Computed values

According to DFT (PBE), monoclinic CoNiB2 (space group P2_1/m, no. 11) has a mean atomic volume of 7.9 Å3/atom.
According to GFN1-xTB (tight binding), trigonal In6SbAs5 (space group P3m1, no. 156) has a mean atomic volume of 29.2 Å3/atom.
According to rev-vdW-DF2, γ-germanium monotelluride has a mean atomic volume of 27.1 Å3/atom. In experiments on GeTe (Fm-3m), the volume is 27.16 Å³/atom (diffraction).
According to MACE-MPA-0 (machine-learned potential), tetragonal V4TiSi3 (space group I4/mcm, no. 140) (-2.4% biaxial strain in the (001) plane) has a mean atomic volume of 13.0 Å3/atom.